AgP2BiSe6 (R-3), sheet, 2 layers; r2SCAN+D3(BJ); VBM depth below vacuum: 5.72 eV
(010)-oriented CdSiN2 surface (Pna2_1), 6.7 Å thick film; HISS; VBM depth below vacuum: 6.62 eV
(110)-oriented rutile TiO2 surface, 13.0 Å thick film; DFT (r2SCAN); VBM depth below vacuum: 7.73 eV [experimental value: ionisation energy 8 eV ((110) face)]
ordered MoS1.5Te0.5 (C2/m), freestanding sheet, thickness of 2 layers; r2SCAN+D3(BJ); VBM depth below vacuum: 6.05 eV
(100)-oriented RbCl3 surface (P-1), 16.5 Å thick film; DFT (LDA); VBM depth below vacuum: 6.96 eV
PbSnTe2 (Amm2), freestanding sheet, thickness of 3 layers; rev-vdW-DF2 (remark: doubtful); VBM depth below vacuum: 3.91 eV
(110)-oriented In2PBi surface (I-42d), 6.7 Å thick film; r2SCAN+SOC; VBM depth below vacuum: 4.56 eV
(001)-oriented ordered Sc0.5Al0.5N surface (P4/nmm), 8.4 Å thick film; DFT-PBEsol; VBM depth below vacuum: 3.14 eV
(100)-oriented K3H2F surface (Immm), 5.8 Å thick film; r2SCAN+rVV10; VBM depth below vacuum: 3.63 eV
SnGeSb4Te8 (Pm), sheet, 1 layer; DFT (LDA) (remark: doubtful); VBM depth below vacuum: 5.36 eV
Na2Tl3Br5, thin (100)-oriented layer, thickness ≈ 13 Å, indices referred to the ordered cell, Cs substituted for the outermost Tl; DFT (r2SCAN); VBM depth below vacuum: 4.88 eV
CaIn2Ge2 (P-3m1), (11-20) surface, 4.4 Å film; optB88-vdW; VBM depth below vacuum: 4.34 eV
MgGeF4 (P1), sheet, 1 layer; rVV10; VBM depth below vacuum: 7.17 eV
(100)-oriented Tl2MnSnTe4 surface (I-42m), 8.4 Å thick film; DFT-PBEsol (remark: not the ground state); VBM depth below vacuum: 5.04 eV
(100)-oriented K3VO4 surface (I-42m), 8.3 Å thick film; BLYP; VBM depth below vacuum: 4.27 eV
(001)-oriented KInGe2O6 surface (C2/c), 8.2 Å thick film; r2SCAN+D3(BJ)-ATM; VBM depth below vacuum: 6.01 eV